Simulation summary

With DFT-HSE06, we obtain for PtAgSn6 intermetallic [R-3, no. 148] an average DOS within approximately ±0.2 eV of the Fermi level of 0.333 states/eV per atom.
With mBEEF, we obtain for C4H16Cl6N2Pt [Immm] (-0.8% uniaxial strain along [100]) (remark: doubtful) an electron effective mass m* of 1.67 m0.
With r²SCAN+rVV10, we obtain for C22H8S6 [P-1, no. 2] an orientationally averaged effective hole mass (harmonic average) of 4.594 m0.
With r²SCAN+D3(BJ), we obtain for C5H4N2O3S2 [P-1, no. 2] (-2.4% biaxial strain in the (001) plane) a unit-cell edge length a of 5.635 angstrom, a unit-cell edge length b of 7.173 angstrom, a c-axis lattice parameter of 9.205 angstrom, a calculated density of 1.994 g cm⁻³, a nearest-neighbor distance averaged over all atoms of 1.232 angstrom and a shortest bond length from S to its first coordination sphere of 1.734 angstrom. When C5H4N2O3S2 (P-1) is measured, a = 5.833, b = 7.459, c = 9.197 Å (293 K, X-ray diffraction, on the paper's own axes).
Calculations on magnesium lanthanum arsenide (Mg2LaAs2) [P-3m1, no. 164] (+4.5% biaxial strain in the (0001) plane) with mBEEF yield an average DOS within approximately ±0.2 eV of the Fermi level of 0.471 states/eV per atom and a direction-averaged in-plane stress σip (positive for tension) of 4.518 GPa.
With MACE-MPA-0 (machine-learned potential), we obtain for RuCuZn2 [P4/mmm] a relative energy E_rel (reference: Fm-3m ordering) of -7.965 meV atom⁻¹.
Calculations on Cd2HgSSe2 [Cm, no. 8] with DFT-r2SCAN yield a polycrystalline shear wave velocity of 1.577 km s⁻¹ and a θD^el of 174.7 K.
With DFT-HSE06, we obtain for Pt4Ru4Mo4W3Ta [Immm, no. 71] (-4.5% biaxial strain in the (001) plane) an average DOS within approximately ±0.4 eV of the Fermi level of 0.506 states/eV per atom, an E_strained − E_unstrained of 116.9 meV atom⁻¹ and a direction-averaged in-plane stress σip (positive for tension) of -30.01 GPa.
Calculations on C20H17N3O3 [P1, no. 1] (at 2 GPa) with MACE-MPA-0+D3(BJ) (machine-learned potential) yield a mean atomic volume of 9.1 Å3/atom. Experimentally, C20H17N3O3 (P1) at ambient pressure has a volume of 10.45 Å³/atom (293 K, diffraction).
With DFT-PBEsol, we obtain for Mn8Ge [I4/mmm] a theoretical band-gap energy of 0.00 eV.
With r²SCAN+D3(BJ), we obtain for PtN2O2 [R-3m] (-2.4% uniaxial strain along [1-100]) a theoretical band-gap energy of 1.92 eV.
Calculations on AuGdOSe [P4/nmm, no. 129] with DFT-r2SCAN yield an electron effective mass m* of 0.19 m0.
With SCAN+rVV10, we obtain for Cu3P2O8 [P-1, no. 2] (remark: not the ground state) a largest single-site spin moment (m_max) of 0.743 μ_B. In the lab, it shows an ordered moment of 0.68 μB (for Cu).
Calculations on Nb4GaC2P [P-6m2] (at 4.5 GPa) with DFT-PBEsol yield a mean atomic volume of 13.5 Å3/atom.
Calculations on calcium platinum palladium germanide (CaPtPdGe2) [I-4m2, no. 119] with DFT (LDA) (remark: doubtful: it includes the strain energy of another functional's geometry) yield a formation energy from the elements of -0.76 eV/atom.
Calculations on lanthanum niobium zirconium oxide (La4NbZrO10) [Amm2, no. 38] with rMS-RPBEl yield a R(589 nm) of 9.182 %, a RI at 589 nm of 1.858, an imaginary part of the refractive index at 589 nm of 0.124, a RI at 193 nm of 2.245 and an imaginary part of the refractive index at 193 nm of 1.071.
With DFT-PBEsol, we obtain for ordered Sr0.5Ca0.5Sn2O5 [P1, no. 1] a mean atomic volume of 13.5 Å3/atom.
Calculations on Ru5RhPt2 intermetallic [P3m1, no. 156] (+1.5% uniaxial strain along [11-20]) with DFT-r2SCAN yield a unit-cell edge length a of 2.725 angstrom, a c-axis lattice parameter of 17.45 angstrom, a calculated density of 14.64 g cm⁻³, a nearest-neighbor distance averaged over all atoms of 2.633 angstrom, a shortest bond length from Rh to its first coordination sphere of 2.675 angstrom and a first-shell Rh bond distance (max.) of 2.764 angstrom.
With HLE17, we obtain for strontium palladium silicide (SrPd2Si2) [P4/nmm, no. 129] (+1.12% shear strain between [001] and [110]) an average DOS within approximately ±0.2 eV of the Fermi level of 0.453 states/eV per atom.
With AM05, we obtain for rock-salt yttrium monoselenide a theoretical band-gap energy of 0.00 eV. Experimentally, YSe (Fm-3m) has a band gap of 0 eV (a metal, no gap).
Calculations on cesium uranium selenide (Cs2USe4) [I4/mmm, no. 139] with GAM (remark: doubtful: the gap is so narrow that the bands may be crossed or inverted) yield a theoretical band-gap energy of 0.12 eV.
With DFT (LDA), we obtain for AuCuIn2Bi4 [P3m1] (+1% biaxial strain in the (0001) plane, other dimensions held) a theoretical band-gap energy of 0.00 eV.
Calculations on carbon dioxide (CO2) [P4_2/mnm, no. 136] with rev-vdW-DF2 yield an electron effective mass m* of 0.73 m0.
With mTASK, we obtain for Ag2PbGeO4 [I222, no. 23] (at 8 GPa) a theoretical band-gap energy of 1.38 eV.